Computed values

CsBi2F7 (Cmmm), +1.5% uniaxial strain along [001] by PBEsol → lowest Γ-point phonon frequency excluding acoustic modes (imaginary reported as negative) -56.35 cm^-1
ZrN (P-62m) by PBEsol → formation energy -1.59 eV/atom [measured: ZrN (rock-salt, Fm-3m): formation enthalpy -88 kcal/mol (298 K)]
MgCuAl (Imma), under 20 GPa by PBEsol → lowest Γ-point phonon frequency excluding acoustic modes (imaginary reported as negative) 120.3 cm^-1
SrCa3O4 (Pm-3m), biaxial ε_∥ = +2%, (001) plane by r2SCAN → volume 15.2 Å³/atom
Hf2Mo (Cmcm), under uniaxial strain of +2% in the [010] direction by LDA → density of states within about 0.2 eV of the Fermi energy 1.180 states/eV per atom
Pd5Sn7 (I4mm), under uniaxial strain of -1.5% in the [100] direction by r2SCAN+SOC → computed electronic band gap 0.00 eV
TaRu3 (Pm-3m) by HSE06 → computed electronic band gap 0.00 eV
CaAs2 (P21/m) by r2SCAN → isotropic Poisson ratio (VRH) 0.238, longitudinal acoustic velocity (polycrystalline average) 4.538 km s⁻¹, v_t (polycrystal) 2.662 km s⁻¹, Debye temperature from elastic constants 308.5 K
MoGeSi (I4mm) by BEEF-vdW → density of states within about 0.2 eV of the Fermi energy 0.135 states/eV per atom
Cs2AuSb (Cmcm) by LDA → volume 37.7 Å³/atom
BaCuAlSi2 (I-4m2) by HSE06 → volume 19.8 Å³/atom
α-FeSi2 by HSEsol → volume 11.8 Å³/atom [measured: volume 12.47 Å³/atom (diffraction)]